DFT results

trigonal CMoV in P31m, trigonal
functional: MS1
remark: doubtful: it includes the strain energy of another functional's geometry
formation energy from the elements: -0.31 eV atom⁻¹

orthorhombic IrPtW2 in Pmmm, orthorhombic
functional: PET-OMat-S (machine-learned potential)
V/N: 15.4 Å^3/atom

cubic LaPdPt4 in F-43m, cubic
functional: LDA
formation energy from the elements: -0.64 eV atom⁻¹

theta-MnN in I4/mmm, tetragonal, +0.8% equibiaxial strain in (001)
functional: r²SCAN
εzz (z normal to the (001) plane): -0.392 %

orthorhombic CoHfZn in Cmcm, orthorhombic
functional: r²SCAN
formation energy from the elements: -0.32 eV atom⁻¹

orthorhombic BrCs2I3Pb in Immm, orthorhombic, +1.6% equibiaxial strain in (001)
functional: r²SCAN
remark: without LO-TO splitting
highest Γ-point phonon frequency: 92 cm-1

Nb3Te2 in I4/mmm
functional: HSE06+D3(BJ)
elastic stiffness c33: 113.0 GPa
elastic stiffness c44: 30.39 GPa
Hill-averaged Poisson ratio: 0.255

tetragonal ordered W0.5Mo0.5Pt2 in P4/mmm, tetragonal, uniaxial strain ε = +0.8% along [001]
functional: LDA
DOS within ~0.2 eV of EF: 0.671 states/eV per atom
elastic strain energy: 0.882 meV atom⁻¹
axial stress under uniaxial loading (tensile positive): 2.663 GPa

cubic LaMg3 in Pm-3m, cubic
functional: LDA
V/N: 26.2 Å^3/atom
observed: LaMg3 (Fm-3m): volume 26.16 Å³/atom (diffraction)

O4SiZn2-III in Pnma, orthorhombic
functional: DD-RSH-CAM
calculated electronic band gap: 7.09 eV
observed: O4SiZn2 (willemite, R-3): band gap 5.4 eV

SrPtWO6 in P312
functional: HISS
calculated electronic band gap: 4.22 eV

trigonal Br2Hg in P3m1, trigonal
functional: MS2
calculated electronic band gap: 1.94 eV
observed: Br2Hg (Cmc21): optical gap 3.6 eV (from a Tauc plot, at an unstated temperature, by diffuse reflectance)

In2Al2N3As in Cmm2, at 3 GPa
functional: r²SCAN
lowest zone-center optical phonon frequency (negative if imaginary): 91.50 cm-1

monoclinic ordered MgTe0.75S0.25 in Cm, monoclinic
functional: HSE06
lowest zone-center optical phonon frequency (negative if imaginary): 43.55 cm-1

tetragonal AlCu2InPt2Ti2 in P-4m2, tetragonal
functional: MACE-MPA-0 (machine-learned potential)
lowest zone-center optical phonon frequency (negative if imaginary): 33.62 cm-1

orthorhombic AgCNS, -3% equibiaxial strain in (001)
functional: HSE06
calculated electronic band gap: 3.43 eV
observed: AgCNS (C2/c): band gap 3.4 eV (powder, nanostructure, diffuse reflectance)

orthorhombic BiSbSe3 in Pmn21, orthorhombic
functional: r²SCAN+D4
calculated minimum direct band gap: 1.139 eV

orthorhombic Ge3MoSiW in Amm2, orthorhombic
functional: GGA-PBEsol
calculated electronic band gap: 0.00 eV

rhombohedral AsCa2PS6 in R3, rhombohedral, -1% equibiaxial strain in (0001)
functional: rVV10
calculated minimum direct band gap: 2.199 eV

monoclinic S2Te in C2, monoclinic, applied [001]–[010] shear of +6.75%
functional: PET-MAD-S 1.6+D3(BJ) (machine-learned potential)
remark: doubtful: it relaxed to a cell whose proportions differ from the given one's by over 8%; without LO-TO splitting
highest Γ-point phonon frequency: 413 cm-1

orthorhombic AlAs3Ga2InSb in Amm2, orthorhombic, under biaxial strain of +4.5% in the (001) plane, other dimensions fixed
functional: r²SCAN
lowest zone-center optical phonon frequency (negative if imaginary): 45.00 cm-1

cubic Ca3GaN in Pm-3m, cubic
functional: GGA-PBEsol
remark: without LO-TO splitting
highest Γ-point phonon frequency: 300 cm-1

monoclinic Bi2SSeTe in P2/m, monoclinic
functional: r²SCAN+rVV10
volumetric mass density: 7.259 g/cm³
⟨dNN⟩: 2.904 Å
cell length a: 7.214 Å
lattice parameter b: 4.178 Å
lattice constant c: 10.20 Å
β (conventional cell): 102.3 °

TaMo2N3 in Amm2, on the lattice of TaNb2N3
functional: BLYP
calculated electronic band gap: 0.00 eV

rhombohedral CO2 in R-3m, rhombohedral, P = 3 GPa
functional: HSE06+D3
calculated electronic band gap: 8.60 eV

Li2AlGaI8 in C2
functional: r²SCAN
highest zone-center phonon frequency of the computed cell: 339.5 cm-1
excess enthalpy over a mechanical mixture of I-4 LiGaI4 and I-4 LiAlI4: 0.048 meV atom⁻¹

rhombohedral La2O3 in R-3, rhombohedral
functional: AM05
formation energy from the elements: -3.35 eV atom⁻¹
observed: La2O3 (A-type (hexagonal), P-3m1): formation enthalpy -1793 kJ/mol (298.15 K, combustion calorimetry)

orthorhombic Cd2PbTe3 in Imm2, orthorhombic
functional: MACE-MPA-0 (machine-learned potential)
V/N: 41.0 Å^3/atom

cubic Co2CuNb in Fm-3m, cubic
functional: GGA-PBEsol
lowest zone-center optical phonon frequency (negative if imaginary): 210.0 cm-1

La2Pd4Pt3AuAg2 in Pm
functional: GGA-PBEsol
DOS within ~0.4 eV of EF: 0.598 states/eV per atom
Voigt–Reuss–Hill shear modulus: 56.63 GPa
Young's modulus (Voigt–Reuss–Hill average): 151.1 GPa
highest zone-center phonon frequency of the computed cell: 262.9 cm-1
excess enthalpy over a mechanical mixture of Imm2 LaPd2Pt2Ag and Imm2 LaPd2Au2Ag: 2.916 meV atom⁻¹
Hill-averaged Poisson ratio: 0.334

Zr3CuZn2 in P4/mmm
functional: MACE-MPA-0 (machine-learned potential)
V/N: 18.2 Å^3/atom

tetragonal InPt2Ta2 in I4/mmm, tetragonal
functional: PET-OMAD-S (machine-learned potential)
remark: without LO-TO splitting
highest Γ-point phonon frequency: 174 cm-1